Calculated properties

crystal; symmetry; observed; theory; computed band gap Eg [eV]
PoTeSe; #156; -; HSE06 with spin-orbit coupling; 0.00
TaSc2S5; #147; -; r2SCAN+rVV10; 0.00
CrSn3P4; P21; -; r2SCAN+rVV10; 0.00
MgB2O4; #56; -; HSE06; 7.70
BeMgS2; #156; -; r2SCAN+rVV10; 0.00
TcPb2O4; #135; -; HSE06; 1.66
NiMnAs; #62; -; r2SCAN; 0.00
WZnLuRbO6; #4; -; r2SCANh; 4.62
Li2CdGeSe4; Pmn21; Li2CdGeSe4 (orthorhombic): band gap 2.5 eV; HSE06 with spin-orbit coupling; 2.40
AlGaZnO4; #74; -; r2SCAN; 3.67
Ag2Se; #62; Ag2Se (P212121): band gap 0.15 eV; r2SCAN+rVV10; 0.00
Cr3Ti3Ge2Si; #189; -; r2SCAN; 0.00